First-principles data

Calculations on BaCuZnAl (space group R3m, #160) with PBEsol yield an elastic constant C13 of 17.42 GPa, an elastic constant C33 of 79.17 GPa, an elastic constant C44 of 9.85 GPa, a Poisson's ratio (Hill) of 0.297, an aggregate compressional wave velocity VP of 3.922 km/s and an aggregate shear-wave velocity VS of 2.107 km/s.

Calculations on Ba3Lu4O9 (space group R3, #146) with r²SCAN+D3(BJ)-ATM (remark: doubtful: it includes the strain energy of another functional's geometry) yield a formation energy from the elements of -3.54 eV per atom.

As measured, MgTe (β, wurtzite, P63mc) has a static permittivity of 6.1. With r²SCAN, we obtain for zinc-blende MgTe a static dielectric constant of 7.3.

With PBEsol+D4, we obtain for Cs3SeO4F (space group P-43m, #215) (on the lattice of Cs3TeO4F) a calculated smallest direct gap of 3.979 eV.

With r²SCAN+D3(BJ), we obtain for Zn6Te5S (space group Cm, #8) (+1% biaxial strain in the (001) plane) (remark: without LO-TO splitting) a maximum zone-center phonon frequency (no LO-TO splitting) of 273 cm-1.

With PBEsol, we obtain for AlB3P2Sb2 (space group Cmm2, #35) a bulk modulus B of 104 GPa.

With LDA, we obtain for Hf4AuC2P (space group P-6m2, #187) a volume per atom of 15.1 Å³/atom.

With PET-OMat-S (machine-learned potential), we obtain for MgBe2ZnSe2S2 (space group P2, #3) a bulk modulus B of 66 GPa.

Measurements on In (I4/mmm) find a volume of 26.02 Å³/atom (diffraction). With MACE-MPA-0 (machine-learned potential), we obtain for In (space group I4/mmm) (remark: doubtful: it relaxed to a cell whose proportions differ from the given one's by over 8%) a volume per atom of 27.2 Å³/atom.

Calculations on PdRh2Ga3 (space group P4/mmm, #123) with PBEsol yield a calculated band gap of 0.00 eV.

With r²SCAN, we obtain for CaCrMnP2 (space group I-4m2, #119) (remark: doubtful: it relaxed to a cell whose proportions differ from the given one's by over 8%) a formation energy from the elements of -0.77 eV per atom.

With r²SCAN, we obtain for TiTaNb2 (space group F-43m, #216) a ρ of 9.694 g/cm3, an average nearest-neighbor distance of 2.847 Å, a lattice parameter a of 6.574 Å and a mean distance between the niobium site and the 8 closest atoms of 2.847 Å.

Calculations on SrYAu2Ga2 (space group P-3m1, #164) with HSE06 yield a N(E) within ~0.2 eV of EF of 0.424 states/eV per atom.

With r²SCAN, we obtain for MgZn3S3Se (space group Cm) a ρ of 3.891 g/cm3, an average nearest-neighbor distance of 2.361 Å, a lattice parameter a of 12.92 Å, a unit-cell parameter b of 3.906 Å, a cell length c of 6.790 Å and a lattice angle β of the conventional cell of 99.91 °.

With SCAN+rVV10, we obtain for ZrSiC2 (space group R3m, #160) a conduction-band effective mass of 0.51 m_e.

With LDA, we obtain for AgHg2InSe4 (space group I-42m, #121) (remark: without LO-TO splitting) a maximum zone-center phonon frequency (no LO-TO splitting) of 212 cm-1.

Calculations on CsRbCd2P2 (space group P4mm, #99) with HSE06 yield a volume per atom of 29.3 Å³/atom.

Calculations on YV2Al4 (space group I4/mmm, #139) with TPSS yield a N(E) within ~0.2 eV of EF of 0.586 states/eV per atom.

Calculations on Pd5Cd (space group P2/m) with r²SCAN yield a N(E) within ~0.4 eV of EF of 0.984 states/eV per atom and an ω_max(Γ) of the simulation cell of 211.2 cm-1.

Calculations on MgZn3Cl8 (space group C2) with PBEsol yield a formation energy from the elements of -1.34 eV per atom.

With rSCAN, we obtain for TaVCN (space group P-3m1, #164) a formation energy from the elements of -0.72 eV per atom.

In experiments on GaAl3N4 (alloy, P63mc), the band gap is 5.2 eV (film, doped, 295 K, photoluminescence). With r²SCAN, we obtain for GaAl3N4 (space group Cm, #8) a calculated smallest direct gap of 4.120 eV.

With optB86b-vdW, we obtain for Ba2Mg4Se5S (space group C2, #5) (remark: doubtful: it includes the strain energy of another functional's geometry) a formation energy from the elements of -1.60 eV per atom.

Calculations on FeCo4Al3 (space group P4/mmm) with PBEsol+SOC yield a N(E) within ~0.2 eV of EF of 0.443 states/eV per atom, a largest local magnetic moment (spin contribution) of 2.760 Bohr magnetons and a maximum absolute local orbital moment of 0.051 Bohr magnetons.